Calculated properties

crystal & space group & system & method & remark & result & measured \\
\hline
rhombohedral Ga2ScInO6 & R3 & - & r2SCAN & - & average electron effective mass 0.32 m_0 & - \\
monoclinic LaGd3O6 & Pm & neutral vacancy on the Gd sublattice (site 2 of 3), 30-atom cell & r2SCAN & - & total spin magnetic moment of the cell 57 μ_B; highest spin magnetic moment among all atomic sites 6.835 μ_B & - \\
trigonal Nb2C (niobium subcarbide) & P-3m1 & neutral vacancy on the C sublattice, under -1% of biaxial strain in the (0001) plane, 27-atom cell, Nb-rich & r2SCAN & - & formation energy 1.29 eV & - \\
rhombohedral AlGaS3 & R3c & - & LDA & - & formation energy -0.95 eV per atom & - \\
hexagonal Laves phase HfAl2 & - & (10-10) surface, 9.0 Å film & r2SCAN & - & average nearest-neighbor distance 2.713 angstrom; distance between the top and bottom atomic planes of the slab 7.985 angstrom; minimum atomic pair distance r_min 2.460 angstrom & - \\
monoclinic Li6AsPO8 & Pm & - & PBE & - & theoretical bandgap 4.48 eV & - \\
orthorhombic NbWMo2S8 & Pmm2 & I dopant on a S site (site 4 of 4), 1 in 16 & LDA & doubtful: it includes the strain energy of another functional's geometry & substitutional energy 0.63 eV & - \\
ilmenite LN & - & - & PET-OMAD-S (machine-learned potential) & - & atomic volume 11.0 Å³ per atom & volume 11.26 Å³/atom (diffraction) \\
Hf3CN2 & I4/mmm & - & r2SCAN & - & electronic density of states near the Fermi level (within about 0.4 eV) 0.213 states/eV per atom & - \\
ordered Zr0.5Ti0.5Se2 & - & two-dimensional crystal & MS2 & doubtful: it includes the strain energy of another functional's geometry & enthalpy of mixing from the two-dimensional end members TiSe2 and ZrSe2 of the same structure type 21.23 meV/atom & - \\
TiSi2-type titanium digermanide & - & (100) surface, 7.4 Å film & LDA & - & surface energy σ 1.94 J m⁻² & - \\
trigonal ordered Mg0.5Zn0.5S0.75Se0.25 & P3m1 & Sb dopant on a S site (next to 1 Mg and 3 Zn), under +1.6% of biaxial strain in the (0001) plane (on the ordered crystal's own axes), 16.7% Sb & PBEsol & doubtful & total spin magnetic moment of the cell 0.306 μ_B; highest spin magnetic moment among all atomic sites 0.113 μ_B & - \\